- zinc-blende indium antimonide: LDA Voigt–Reuss–Hill shear modulus 22.12 GPa, Young's modulus (Voigt–Reuss–Hill average) 57.17 GPa, elastic stiffness constant C$_{11}$ 65.94 GPa, elastic stiffness constant C$_{12}$ 35.87 GPa, elastic stiffness constant C$_{44}$ 28.65 GPa, Hill-averaged Poisson ratio 0.292; vs measured: shear modulus = 23 GPa (isotropic average), Young's modulus = 61.9 GPa (zincblende, isotropic polycrystal average), C11 = 67.17 GPa (zincblende, single crystal, 298 K), C12 = 36.7 GPa (single crystal, 298 K, adiabatic), C44 = 30.2 GPa (cubic, single crystal, 298 K), Poisson's ratio = 0.298 (isotropic average of measured elastic constants)